| Crystal | Space group | Case | Theory | Remark | Result | experiment |
|---|---|---|---|---|---|---|
| LuCuCl4 | I41/a | - | r2SCAN+rVV10 | - | average volume per atom 21.0 A^3/atom | - |
| BaCu2O2 | Pna21 | - | r²SCAN | - | mass per unit volume 5.13 g/cm³; crystal binding energy relative to isolated atoms 4.50 eV atom⁻¹ | - |
| CoVO4 | No. 42 | - | r²SCAN | - | average volume per atom 10.8 A^3/atom | - |
| K2CuMnF6 | No. 123 | - | r2SCAN+U | - | maximum magnetic moment on an individual atom 4.11 Bohr magnetons; magnetization 0.34 T; magnitude of the spin polarisation of the Fermi-level density of states 100 %; ferromagnetic stabilization energy relative to the lowest competing magnetic order 13.5 meV per magnetic atom | - |
| BaZn2Ge2 | I4/mmm | - | r²SCAN | - | average volume per atom 21.6 A^3/atom | - |
| CaYAlO4 | No. 107 | - | HSE06 | - | net magnetization 0.00 μB per atom | - |
| Sr2PbTiO6 | No. 87 | - | r2SCANh | - | average volume per atom 13.1 A^3/atom | - |
| MnFe6As | No. 139 | - | r²SCAN | - | mass per unit volume 7.94 g/cm³; crystal binding energy relative to isolated atoms 4.23 eV atom⁻¹; DOS(E_F) 0.592 per eV per atom | - |
| AgBa2IO6 | No. 87 | - | HSE06 | - | calculated smallest valence-to-conduction band separation at the same k-point 1.88 eV | - |
| NiCr2Se4 | No. 12 | - | r2SCAN+rVV10 | - | calculated smallest valence-to-conduction band separation at the same k-point 0.34 eV | - |
| ordered Cs0.5Rb0.5Cl | No. 123 | - | r2SCAN+rVV10 | - | mass per unit volume 3.78 g/cm³; energy relative to the most stable decomposition products 6 meV/atom; crystal binding energy relative to isolated atoms 3.36 eV atom⁻¹ | - |
| BiCmCl6 | No. 147 | - | r2SCAN+D4 | the magnetic order is undecided | maximum magnetic moment on an individual atom 6.77 Bohr magnetons; magnetization 0.41 T; ferromagnetic stabilization energy relative to the lowest competing magnetic order 0.0 meV per magnetic atom | - |
| MgBe2O3 | No. 36 | - | HSE06 | - | average volume per atom 8.1 A^3/atom | - |
| Na3LaO3 | No. 162 | - | r²SCAN | - | ΔH_f -2.10 eV atom⁻¹ | - |
| LiYSn | No. 62 | - | r²SCAN | - | ΔH_f -0.77 eV atom⁻¹ | - |
| MnCoNiSb | No. 216 | - | r²SCAN | - | ΔH_f -0.11 eV atom⁻¹ | - |
| SrCaMn2O2S2 | P3m1 | - | r²SCAN | - | stabilisation energy of the lowest-energy order found (collinear or non-collinear) with respect to the candidate's own magnetic order 14.4 meV per magnetic atom; energy lowering due to spin noncollinearity with the structure frozen 13.4 meV per magnetic atom; ∠(S_i, S_j) for the closest spins that are neither parallel nor antiparallel 120 °; energy gain of noncollinear order over the lowest collinear state 12.0 meV per magnetic atom; energy gain of noncoplanar order over the lowest coplanar or collinear state 0.0 meV per magnetic atom; ΔE = E(FM) − E(lowest order, noncollinear included) 126 meV per magnetic atom | - |
| BeSO4 | No. 220 | - | r²SCAN | - | average volume per atom 12.2 A^3/atom | BeSO4 (I-4): volume 11.59 Å³/atom (diffraction) |
| BaMnGa | P4/nmm | double counting: fixed, kelvin: 600 | PBEsol+DMFT at 600 K with a fixed double counting | - | magnetic-ion contribution to the states at the poorer edge of the DMFT gap (0 if there is no gap or a wide band sets it) 0.0 % | - |
| Na4Cu4Se3S | P63/mmc | - | DD-r2SCANH with spin-orbit coupling | - | DD-r2SCANH minimum direct gap minus fundamental gap 0.00 eV | - |
| As2Te | No. 164 | - | r2SCAN+D4 | - | net magnetization 0.00 μB per atom | - |
| Cs4Pu3O12 | No. 71 | - | r²SCAN | - | ΔH_f -2.38 eV atom⁻¹ | - |
| MgNiO(OH)F | No. 59 | - | r2SCAN+U | - | net magnetization 0.00 μB per atom | - |
| NpOF2 | No. 186 | - | r2SCAN+rVV10 | - | maximum magnetic moment on an individual atom 2.62 Bohr magnetons; magnetization 0.74 T; ferromagnetic stabilization energy relative to the lowest competing magnetic order 1 meV per magnetic atom | - |
| CuIn5Te8 | P-42m | - | r2SCAN+rVV10 | - | average volume per atom 34.1 A^3/atom | - |
| NaCl-type BaO | - | - | r2SCANh | - | calculated smallest valence-to-conduction band separation at the same k-point 3.11 eV; mass per unit volume 6.01 g/cm³; energy relative to the most stable decomposition products -520 meV/atom | smallest direct gap 3.98 eV (NaCl type, single crystal, 2 K, direct gap at X point), density 5.992 g/cm³ |
| Rb3Cd2As2F13 | No. 12 | anion: F | r²SCAN | - | reaction energy for hydrolysis to HF 0.23 eV per H₂O | - |
| LiBeAlO3 | No. 186 | - | r²SCAN | - | average volume per atom 7.6 A^3/atom | - |
| CaTe | No. 194 | nonmagnetic calculation | PBE | - | calculated smallest valence-to-conduction band separation at the same k-point 1.40 eV | - |
| BaPt(CN)4 | No. 12 | - | r2SCAN+rVV10 | - | average volume per atom 23.5 A^3/atom | - |
| Bi2O2S | No. 58 | - | r2SCAN+rVV10 | - | mass per unit volume 9.09 g/cm³; energy relative to the most stable decomposition products -45 meV/atom; crystal binding energy relative to isolated atoms 3.89 eV atom⁻¹ | - |
| LiMgFeF6 | No. 146 | - | r2SCAN+U | - | ΔH_f -3.15 eV atom⁻¹ | - |